DFT results

DFT (r2SCAN) run on Ti3O3N2 (Cmcm) finished: E_f = -2.6 eV atom⁻¹
DFT (r2SCAN) run on ZnBe3Te4 (P-4m2, tetragonal) finished: E_f = -0.5 eV atom⁻¹
DFT (r2SCAN) run on ZnBe4Se5 (Imm2, orthorhombic) finished: E_f = -0.9 eV atom⁻¹
r2SCAN+rVV10 run on LiI (P63mc) finished: E_f = -1.4 eV atom⁻¹; vs experiment: LiI (cubic, Fm-3m): formation enthalpy = -270.3 kJ/mol (298 K)
r2SCAN+rVV10 run on Ba2Zn3Se (R-3m, rhombohedral) finished: E_f = -0.8 eV atom⁻¹
optB88-vdW run on Hg2SCN (C2/m, monoclinic) finished: E_f = 0.2 eV atom⁻¹
DFT (r2SCAN) run on Zn3AlPS3 (R3m, rhombohedral) finished: E_f = -0.9 eV atom⁻¹
DFT (r2SCAN) run on C15 ZrMo2 (Fd-3m, cubic) finished: E_f = -0.1 eV atom⁻¹; vs experiment: formation enthalpy = -17.4 kJ/mol (powder, high-temperature direct synthesis calorimetry)